Calculated properties

When B2 HfRu is calculated with revTPSS, the volume is 17 Å³ per atom. In experiments on HfRu (Pm-3m), the volume is 16.77 Å³/atom (diffraction). We ran MACE-MPA-0 (machine-learned potential) on HfTa3N4 (space group P4/mmm, tetragonal) and found that its volume is 11 Å³ per atom. When YAlN2 (space group C2/m, monoclinic) is calculated with PET-MAD-S 1.6 (machine-learned potential), the volume is 12 Å³ per atom. We ran MACE-MPA-0 (machine-learned potential) on layered hexagonal aluminum nitride and found that its volume is 10 Å³ per atom. In experiments on AlN (P63mc), the volume is 10.43 Å³/atom (diffraction). We ran LDA on hafnium monosilicide (space group Cmmm, orthorhombic) and found that its volume is 17 Å³ per atom. When HfSi (Pnma) is measured, the volume is 16.97 Å³/atom (diffraction). When Co3NiCu3Zn (space group P-6m2, hexagonal) (at a pressure of 8 GPa) is calculated with GGA-PBEsol, the volume is 11 Å³ per atom. When SnVS2Te2 (space group P-6m2, hexagonal) is calculated with PBE+D3(BJ), the volume is 23 Å³ per atom. We ran GFN1-xTB (tight binding) on SnSi4Ge5 (space group Cm, monoclinic) (uniaxially strained by -3% along [001]) and found that its volume is 24 Å³ per atom. When TiCoAl2 (space group Fm-3m) is calculated with PET-OMat-S (machine-learned potential), the volume is 14 Å³ per atom. We ran PET-OMAD-S (machine-learned potential) on MgZnO2 (space group P4/mmm, tetragonal) (uniaxially strained by -1% along [100]) and found that its volume is 10 Å³ per atom. We ran PET-OMAD-S (machine-learned potential) on In3GaAs4 (space group R3m, rhombohedral) and found that its volume is 27 Å³ per atom. When In2B3N5 (space group Fmm2, orthorhombic) (at a pressure of 0.5 GPa) is calculated with rev-vdW-DF2, the volume is 11 Å³ per atom. We ran LDA on InSnTe2 (space group P4/mmm, tetragonal) (under biaxial strain of +0.5% in the (001) plane) and found that its volume is 30 Å³ per atom. We ran PET-MAD-S 1.6+D3(BJ) (machine-learned potential) on InGaAlAs3 (space group Pmm2, orthorhombic) (uniaxially strained by +0.75% along [001]) and found that its volume is 24 Å³ per atom. When Heusler LaAg2In is calculated with GGA-PBEsol, the volume is 22 Å³ per atom. As measured, LaAg2In (Fm-3m) has a volume of 22.90 Å³/atom (diffraction). We ran EAM (force field) on FePtNi (space group P3m1, trigonal) (under biaxial strain of +1% in the (0001) plane) and found that its volume is 12 Å³ per atom. When Pd3Pt2NiGe3 (space group Pm) is calculated with r²SCAN, the volume is 15 Å³ per atom. We ran GGA-PBE on MgCu2SiO4 (space group P-3m1, trigonal) (at a pressure of 6 GPa) and found that its volume is 11 Å³ per atom. When R8 germanium (under biaxial strain of +1% in the (0001) plane) is calculated with PET-OMAD-S (machine-learned potential), the volume is 21 Å³ per atom. As measured, unstrained Ge (Fd-3m) has a volume of 22.64 Å³/atom (298 K, diffraction). We ran MACE-MPA-0 (machine-learned potential) on Nb3V3Sn2 (space group R32) (+1.6% biaxial strain in the (0001) plane) and found that its volume is 18 Å³ per atom. When B1 cesium chloride is calculated with PET-OMAD-S (machine-learned potential), the volume is 41 Å³ per atom. In experiments on it, the volume is 43.24 Å³/atom (diffraction). We ran MACE-MPA-0 (machine-learned potential) on Mg14HfSn (space group Amm2) and found that its volume is 22 Å³ per atom. When Na2PdC2 (space group P-3m1, trigonal) (at a pressure of 5 GPa) is calculated with r²SCAN, the volume is 16 Å³ per atom. We ran LDA on PbSiSb2 (space group R3m, rhombohedral) (at a pressure of 2 GPa) and found that its volume is 28 Å³ per atom.